Computed values

compound; symmetry; case; theory; remark; result; experiment
hexagonal Mo2SiP; P-6m2; -; GGA-PBEsol; -; "elastic tensor component C13 179.5 GPa; elastic tensor component C33 443.8 GPa; elastic tensor component C44 191.5 GPa; Drude plasma energy ħω_p averaged over directions 4.298 eV; intraband plasma frequency ω_p (E ∥ ab) 4.361 eV; intraband plasma frequency ω_p (E ∥ c) 4.169 eV"; -
α-chromium; -; -; GGA-PBE; -; "elastic tensor component C44 98.77 GPa; Poisson's ratio (Voigt–Reuss–Hill average) 0.293; longitudinal acoustic velocity (polycrystalline average) 7.544 km/s; transverse elastic wave velocity in the polycrystal 4.085 km/s; Debye temperature (elastic) 600.6 K"; C44 101 GPa (single crystal), Poisson's ratio 0.215 (300 K), longitudinal speed of sound 6850 m/s (A2 (bcc), 323 K), transverse speed of sound 4.03 km/s (isotropic), Debye temperature 630 K (bcc)
V2AlC MAX phase; P63/mmc; at 12 GPa; GGA-PBEsol; -; N(E) within ~0.2 eV of E_F 0.506 states/eV per atom; -
cristobalite-type BAsO4; I-4; -; MS2; -; mean atomic volume 11.4 Å³ per atom; volume 11.26 Å³/atom (diffraction)
cubic titanium nitride; Fm-3m; on the lattice of TiC; r²SCAN; -; "N(E) within ~0.2 eV of E_F 0.452 states/eV per atom; average Fermi velocity 6.724 10⁵ m/s; Drude plasma energy ħω_p averaged over directions 7.403 eV; direction-averaged resistivity scaling figure of merit (ρ_0λ) 6.267 10⁻¹⁶ Ω m²"; unstrained TiN (Fm-3m): plasma energy 7 eV
HfVNb2N4; P-6m2; -; r²SCAN; without LO-TO splitting; top zone-centre optical mode 661 cm^-1; -
ZrIr3; Pm-3m; on the lattice of TiIr3; vdW-DF2; -; "N(E) within ~0.2 eV of E_F 0.719 states/eV per atom; average Fermi velocity 5.130 10⁵ m/s; G_Hill 159.5 GPa; VRH Young's modulus 409.9 GPa; elastic tensor component C11 454.4 GPa; elastic tensor component C12 249.3 GPa"; -
zinc blende silver iodide; -; -; GGA-PBEsol; without LO-TO splitting; top zone-centre optical mode 107 cm^-1; AgI (P63mc): highest zone-centre phonon 112 cm⁻¹ (nanostructure, Raman scattering)